Computed values

* Mg$_2$GeSiN$_4$ (Pmn2$_1$): HSE06 calculated direct band gap 3.97 eV
* NaHg$_2$O$_2$I (P6$_2$22): HSE06 calculated direct band gap 2.70 eV, calculated electronic band gap E$_g$ with SOC included 2.32 eV
* BaSrTi2O6 (I4mm): HSE06 calculated direct band gap 3.34 eV, calculated electronic band gap E$_g$ with SOC included 3.34 eV; vs lab value: Ba0.5Sr0.5TiO3 (alloy, Pm-3m): optical gap = 3.2 eV (film, spin-coated at 8000 rpm on Si, annealed at 850 C, Tauc plot from reflectance); BaSrTi2O6 (alloy, Pm-3m): smallest direct gap = 3.96 eV (film, optical transmittance)
* alpha-tin selenide (Pnma): HSE06 calculated direct band gap 1.08 eV, calculated electronic band gap E$_g$ with SOC included 0.90 eV; vs lab value: smallest direct gap = 1.2 eV (orthorhombic, 300 K), band gap = 0.9 eV (orthorhombic GeS type)
* NaBiO$_2$ (C2/c): HSE06 calculated direct band gap 2.19 eV, calculated electronic band gap E$_g$ with SOC included 2.21 eV, ρ 6.92 g/cm^3, formation energy with respect to competing phases -5 meV atom⁻¹
* K$_2$TcBr$_4$Cl$_2$ (I4/mmm): HSE06 calculated direct band gap 2.68 eV, calculated electronic band gap E$_g$ with SOC included 2.64 eV
* BiMgS$_2$Br (C2/m): HSE06 calculated direct band gap 3.13 eV
* HgCdTeS (I2$_1$2$_1$2$_1$): HSE06 calculated direct band gap 0.84 eV, calculated electronic band gap E$_g$ with SOC included 0.69 eV
* NaLiZnTe2 (P3m1): HSE06 calculated direct band gap 1.82 eV
* Li2C2 (Immm): HSE06 calculated direct band gap 4.68 eV
* NaLi2Sb (Fm-3m): HSE06 calculated direct band gap 2.47 eV, calculated electronic band gap E$_g$ with SOC included 1.02 eV
* NiGeO3 (R-3): HSE06 calculated direct band gap 4.86 eV
* MgPt$_3$O$_6$ (Cmmm): HSE06 calculated direct band gap 1.37 eV
* cryolite-type Na$_3$ScCl$_6$: HSE06 calculated direct band gap 5.65 eV
* Mg3Fe4V6O24 (P-1): r2SCAN+U calculated direct band gap 2.69 eV
* MgSc$_2$Te$_4$ (Fd$\bar{3}$m): HSE06 calculated direct band gap 1.13 eV
* Sc4N2S3 (C2/m): HSE06 calculated direct band gap 2.45 eV
* Y$_2$MoTe$_3$O$_{12}$ (Pnma): HSE06+D3 calculated direct band gap 4.19 eV, calculated electronic band gap E$_g$ with SOC included 4.19 eV, ρ 5.74 g/cm^3, formation energy with respect to competing phases -26 meV atom⁻¹
* SiC$_6$As$_2$H$_{18}$Cl$_4$ (P2$_1$/c): HSE06 calculated direct band gap 5.25 eV
* cubic double perovskite lead scandium tantalate: HSE06 calculated direct band gap 3.65 eV, calculated electronic band gap E$_g$ with SOC included 3.26 eV, ρ 9.13 g/cm^3
* Ca$_2$MnSi$_2$O$_7$ (P$\bar{4}$2$_1$m): HSE06 calculated direct band gap 4.53 eV, ρ 3.16 g/cm^3, formation energy with respect to competing phases 36 meV atom⁻¹
* ZrWO$_4$ (P$\bar{1}$): HSE06 calculated direct band gap 1.88 eV, calculated electronic band gap E$_g$ with SOC included 1.56 eV
* La$_2$ReO$_5$ (I4/m): HSE06 calculated direct band gap 2.18 eV, calculated electronic band gap E$_g$ with SOC included 2.02 eV, ρ 7.55 g/cm^3, formation energy with respect to competing phases -45 meV atom⁻¹
* YCu$_2$ScTe$_4$ (P2/m): HSE06 calculated direct band gap 1.16 eV, calculated electronic band gap E$_g$ with SOC included 0.51 eV
* Cu$_2$SiSe$_3$ (Cc): HSEsol calculated direct band gap 1.52 eV, calculated electronic band gap E$_g$ with SOC included 1.48 eV, ρ 5.35 g/cm^3, formation energy with respect to competing phases -21 meV atom⁻¹; vs lab value: density = 5.15 g/cm³ (β, monoclinic)
* Ba4PtO6 (R-3c): HSE06 calculated direct band gap 3.56 eV, calculated electronic band gap E$_g$ with SOC included 3.40 eV, ρ 7.29 g/cm^3, formation energy with respect to competing phases -27 meV atom⁻¹
* Te4O9 (R-3): HSE06 calculated direct band gap 3.80 eV, calculated electronic band gap E$_g$ with SOC included 3.60 eV
* Sc$_3$TaO$_7$ (Amm2): HSE06 calculated direct band gap 5.27 eV
* nitronium tetranitratoaurate (Au(NO$_2$)(NO$_3$)$_4$) (P2$_1$/c): HSE06+D3 calculated direct band gap 3.86 eV, calculated electronic band gap E$_g$ with SOC included 3.83 eV, ρ 3.12 g/cm^3, formation energy with respect to competing phases -26 meV atom⁻¹
* HgBe2S3 (Fdd2): HSE06 calculated direct band gap 3.26 eV
* Ti$_2$SnO$_6$ (P$\bar{3}$1m): HSE06 calculated direct band gap 3.96 eV
* Cu$_2$HgSiTe$_3$S (Cm): HSE06 calculated direct band gap 0.89 eV, calculated electronic band gap E$_g$ with SOC included 0.68 eV